Simulation summary

With LDA, we obtain for a sheet of GaSe a hole eff. mass (directional harmonic avg.) of 2.957 m₀.
With MACE-MPA-0 (machine-learned potential), we obtain for monoclinic SiGe (space group Pm) a lowest q = 0 optical phonon frequency ν_opt (minus sign if imaginary) of 78.03 cm-1.
With MACE-MPA-0 (machine-learned potential), we obtain for InAl3Sb2As2 (space group Amm2) a Voigt–Reuss–Hill shear modulus of 25.13 GPa, an E_Hill of 65.22 GPa, a ν (Hill average) of 0.298, an empirical-model Hv of 3.794 GPa, a polycrystalline longitudinal sound velocity of 4.459 km/s and an aggregate shear-wave velocity VS of 2.392 km/s.
Measurements on GeF2 (P212121) find a = 4.682, b = 5.158, c = 8.312 Å (diffraction, on the paper's own axes). Measurements on unstrained GeF2 (orthorhombic, P212121) find a density of 3.64 g/cm³ (298 K). With rev-vdW-DF2, we obtain for orthorhombic germanium difluoride (space group P212121) (-4.5% biaxial strain in the (100) plane) a cell parameter a of 4.987 angstrom, a cell length b of 4.971 angstrom, a lattice constant c of 7.589 angstrom, a crystallographic density Dx of 3.905 g/cm³, an average nearest-neighbor distance of 1.915 angstrom and a min. F–1NN distance of 1.914 angstrom.
With PBE, we obtain for orthorhombic ZnCdNiFe (space group Pmm2) (+2.4% biaxial strain in the (001) plane) a net spin moment of 0.8 μB per atom.
In the lab, unstrained Co (fcc, Fm-3m) shows a saturation moment per atom of 1.7 μB (bulk phase value). With PBE, we obtain for cubic cobalt (space group Fm-3m) (+0.5% uniaxial strain along [111]) a net spin moment of 1.7 μB per atom.
Calculations on orthorhombic W2Mo (space group Fmmm) with PBE (remark: doubtful) yield a mean Fermi velocity ⟨vF⟩ of 7.857 10⁵ m/s.
With r2SCANh, we obtain for trigonal InScYN3 (space group P3m1) a theoretical VBM–CBM gap of 2.2 eV.
Calculations on HfZr2TiO8 (space group P-42m) (+1.5% uniaxial strain along [001]) with PW91 yield a theoretical lowest direct band-gap energy E_dir of 3.449 eV.
Calculations on CuHgSBr (space group Pmma) (+3% biaxial strain in the (100) plane, other dimensions held) with PBE yield a CBM effective mass of 0.28 m₀.
With LAK, we obtain for SrSbP (space group P4/nmm) (remark: doubtful: the k-mesh, or the interpolation on it, may be too coarse) a density of states within about 0.2 eV of the Fermi energy of 0.097 states/eV per atom.
Measurements on unstrained GeO2 (P42/mnm) find a volume of 9.26 Å³/atom (diffraction). With AM05, we obtain for ideal beta-cristobalite GeO2 (space group Fd-3m) (+1% biaxial strain in the (110) plane) a V/N of 22 A^3/atom.